DFT results

formula  symmetry  system  theory  remark  atomic volume [Å3/atom]  experiment
half-Heusler TiPtGe  F-43m  +0.75% uniaxial strain along [110]  PET-MAD-S 1.6 (machine-learned potential)  -  17.6  -
HfCo2NiSi5  #156  -  GFN1-xTB (tight binding)  -  15.4  -
NiPdIn2  #25  +1% biaxial strain in the (001) plane  MACE-MPA-0 (machine-learned potential)  -  17.0  -
ordered Sn1.5Ge3.5Pb  #8  -  DFT (r2SCAN)  -  28.7  -
Zn4S2SeTe  #160  -  DFT (PBEsol)  -  18.1  -
MgSc2Fe  #123  -2% biaxial strain in the (001) plane  AM05  -  18.7  -
TiCu2Al  #194  +1.5% biaxial strain in the (0001) plane  DFT (PBEsol)  -  14.0  unstrained TiCu2Al (Fm-3m): volume 13.66 Å³/atom (diffraction)
Ta2NbSe4  #6  -  optPBE-vdW  -  22.2  -
Al5N2P2As  #119  -  PET-OMat-S (machine-learned potential)  -  16.5  -
Zr8Co4SnSb3  #8  -  DFT (r2SCAN)  -  19.8  -
Hf2RuGe2  #127  -  HSE12  -  16.9  -
La2FeIn  #123  -  PET-OMat-S (machine-learned potential)  doubtful: it relaxed to a cell whose proportions differ from the given one's by over 8%  26.9  -